Calculated properties

monoclinic C₄H₈ClN₃O [P2₁/c] by r²SCAN+rVV10 => cell volume per atom 9.4 Å³ per atom; vs expt.: volume = 9.70 Å³/atom (120 K, diffraction)
tetragonal RhAl₅ [I4/mcm] by r²SCAN => cell volume per atom 16.4 Å³ per atom
tetragonal Ni₆In₂C [P4/mmm] by r²SCAN => cell volume per atom 11.9 Å³ per atom
cubic MgZrNiRh [F4̄3m] by r²SCAN => cell volume per atom 15.7 Å³ per atom
cubic NbMnRhGa [F4̄3m] by r²SCAN => cell volume per atom 14.8 Å³ per atom
hexagonal Zr₃Mn₃Ge₂Si [P6̄2m] by r²SCAN => cell volume per atom 16.8 Å³ per atom
tetragonal FeRh₅Cu₂ [I4/mmm] by r²SCAN => cell volume per atom 13.1 Å³ per atom
K2CrPu3O12 [Cm] by r²SCAN+U => cell volume per atom 17.1 Å³ per atom
hexagonal La₂Sc [P6̄2m] by r²SCAN => cell volume per atom 33.0 Å³ per atom
trigonal TlHgScBr₆ [P312] by r²SCAN+rVV10 => cell volume per atom 33.4 Å³ per atom
triclinic Cr₂Ni₁₃ [P1̄] by r²SCAN => cell volume per atom 10.8 Å³ per atom
monoclinic Na₄LiIO₆ [C2/m] by r²SCAN => cell volume per atom 11.7 Å³ per atom
Cs6PbI8 [R-3] by r²SCAN+rVV10 => cell volume per atom 51.8 Å³ per atom
tetragonal FeRu₄Al₅ [P4/mmm] by r²SCAN => cell volume per atom 13.2 Å³ per atom
rhombohedral LaPd₄CuIn₂ [R3̄m] by r²SCAN => cell volume per atom 19.0 Å³ per atom
orthorhombic In₁₃Sn₃ [Amm2] by r²SCAN => cell volume per atom 26.8 Å³ per atom